We ran MEAM (force field) on PdNi2 (I4/mmm) and found that its V/N is 12 Å3/atom. When MgTe (F-43m) is measured, the band gap is 3.5 eV (quoted in the Experimental column of Table 1). When cubic MgTe (F-43m) is calculated with HSE06@PBE, the calculated minimum direct band gap is 3.104 eV. We ran LDA on a Sb dopant on a W site in a sheet of WTe2 (on 1 of 12 sublattice sites) (remark: doubtful) and found that its total magnetic moment per cell is 0.998 Bohr magnetons. We ran PBE on orthorhombic HfTiSiGe (Pmmm) and found that its DOS within ~0.4 eV of E_F is 0.566 states/eV per atom and its mixing energy relative to Ti2SiGe and Hf2SiGe in the Pmmm structure is 8.153 meV atom⁻¹. We ran PBE on an In dopant on a W site in rhombohedral WS2 (on 1 of 16 sublattice sites) (remark: doubtful: it includes the strain energy of another functional's geometry) and found that its substitution energy E_sub is 5.2 eV. When the (110) facet of cubic PdSe2 (Pa-3) (film thickness 6.6 Å) is calculated with LDA, the DOS within ~0.2 eV of E_F is 0.627 states/eV per atom. Experiment gives Nb3B4 (Immm) a = 3.137, b = 3.305, c = 14.82 Å (diffraction, on the paper's own axes). We ran PBE on orthorhombic Nb3B4 (Immm) (-2% biaxial strain in the (001) plane) and found that its a is 3.085 angstrom, its unit cell dimension b is 3.241 angstrom and its unit-cell edge length c is 14.26 angstrom. We ran PBE+D3(BJ) on a Cl dopant on a S site in 1T-HfS2 (P-3m1) (on 1 of 18 sublattice sites) and found that its substitution energy E_sub is -0.1 eV. We ran PBEsol on the (110) facet of monoclinic CoNbO4 (C2/m) (film thickness 7.2 Å) and found that its surface formation energy is 1.0 J m-2. We ran r2SCAN+rVV10 on Hf2ZrTiTe8 (P2/m) (remark: doubtful: the average over energy may be far from the value at the Fermi level itself, and can even change the other way) and found that its DOS within ~0.4 eV of E_F is 0.285 states/eV per atom. We ran RPBE on the (100) facet of tetragonal HfSiS (P4/nmm) (film thickness 5.3 Å) (remark: doubtful: it includes the strain energy of another functional's geometry) and found that its surface formation energy is 1.5 J m-2. When the (11-20) facet of rhombohedral ZnGaPS (R3m) (film thickness 7.6 Å) is calculated with PBEsol, the EA is 3.8 eV. Measurements on AgGaSe2 (I-42d) find a band gap of 1.8 eV (powder, optical band gap). We ran HSE06@PBE on chalcopyrite AgGaSe2 and found that its calculated electronic band gap is 1.3 eV. We ran PBEsol on monoclinic Sc3In2N5 (C2/m) and found that its V/N is 12 Å3/atom. We ran r2SCAN+D3(BJ) on In3GaSe3S (P3m1) (under -2% of biaxial strain in the (0001) plane (on the ordered crystal's own axes)) and found that its calculated largest energy gap near the Fermi level is 1.322 eV and its calculated gap between the highest occupied and lowest unoccupied levels is 1.322 eV. When a two-dimensional (2D) nanosheet of monoclinic BiSbS3 (C2/m) (number of layers: 1) is calculated with PET-OMAD-S (machine-learned potential) (remark: doubtful: it includes the strain energy of another functional's geometry), the E_f is -0.3 eV/atom. We ran EAM (force field) on the (10-10) facet of trigonal AgCu2 (P-3m1) (film thickness 11.7 Å) and found that its surface formation energy is 1.1 J m-2. When a neutral In interstitial in rhombohedral In2PAs (R3m) (32-atom cell, μ_i = μ_i(pure element)) is calculated with PET-OMat-S (machine-learned potential), the E_f is 2.2 eV. When the (10-10) facet of trigonal Sc2YN3 (P-3m1) (film thickness 11.3 Å) is calculated with PBEsol, the DOS within ~0.2 eV of E_F is 0.300 states/eV per atom. We ran PBE on orthorhombic Pt2GeSi (Pmn21) and found that its a is 3.655 angstrom, its unit cell dimension b is 5.801 angstrom, its unit-cell edge length c is 6.082 angstrom, its ρ_calc is 12.64 g/cm³, its average nearest-neighbour interatomic distance is 2.480 angstrom and its minimum distance between any two atoms is 2.437 angstrom. When orthorhombic ScZr3N (Cmcm) is calculated with revTPSS (remark: doubtful: the average over energy may be far from the value at the Fermi level itself, and can even change the other way), the DOS within ~0.4 eV of E_F is 0.692 states/eV per atom. We ran PBE+D3(BJ) on Zr2TiSnN4Cl4 (Fmm2) and found that its shear modulus (VRH average) is 26.87 GPa, its Young's modulus (Voigt–Reuss–Hill average) is 65.79 GPa, its frequency of the highest optical mode at Γ in the computed cell is 773.7 cm-1, its mixing energy relative to ZrTiN2Cl2 and ZrSnN2Cl2 in the Pmm2 structure is 1.745 meV atom⁻¹ and its VRH Poisson's ratio is 0.224. When a neutral W antisite on the Se site (site 1 of 3) in trigonal W2SSe3 (P-3m1) (36-site supercell) is calculated with rev-vdW-DF2, the mean outward displacement of first-shell atoms from the defect site is -0.097 angstrom and the maximum host-atom displacement Δr_max is 0.097 angstrom. When a neutral F vacancy in LiF (Fm-3m) (32-atom cell) is calculated with PBE, the total magnetic moment per cell is 1 Bohr magnetons and the maximum spin magnetic moment on a single atom is 0.017 Bohr magnetons. We ran PBE on a Sb dopant on a Ge site in tetragonal Ge2SiN4 (I-42d) (on 1 of 8 sublattice sites) and found that its a is 6.895 angstrom, its unit-cell edge length c is 6.686 angstrom, its ⟨d⟩ from the doped site to its 4 NNs is 2.100 angstrom and its volumetric strain based on volume per atom is 3.626 %. We ran PBE on a (110) thin film of CoSi (~10 Å thick, outermost Co replaced by Ni) and found that its net spin moment is 0.2 μ_B/atom. When tetragonal Sn3PbSeS3 (P4/mmm) is calculated with HSE06 (remark: doubtful: it includes the strain energy of another functional's geometry), the mixing energy relative to Pb4SeS3 and Sn4SeS3 in the Pm-3m structure is 8.760 meV atom⁻¹. When a (010) thin film of TiSi (~10 Å thick, outermost Ti replaced by Hf) is calculated with LDA, the average nearest-neighbour interatomic distance is 2.606 angstrom, the thickness t measured between outermost atomic centres is 8.705 angstrom and the nearest-neighbour distance from a substitution site to the rest of the slab is 2.613 angstrom. When a neutral Ti vacancy defect in trigonal HfZrTiN3 (P3m1) (24-site supercell) is calculated with PBE, the DOS within ~0.4 eV of E_F is 0.294 states/eV per atom. When the (110) facet of tetragonal NbAs2 (I4/mmm) (film thickness 4.8 Å) is calculated with r²SCAN, the vacuum work function is 4.6 eV. When the (110) facet of tetragonal Mn2ZnAl (P4/mmm) (film thickness 5.7 Å) is calculated with PBEsol, the surface formation energy is 2.1 J m-2. We ran BLYP on the (10-10) facet of rhombohedral VNbC2 (R-3m) (film thickness 5.3 Å) (remark: doubtful: it includes the strain energy of another functional's geometry) and found that its surface formation energy is 2.6 J m-2.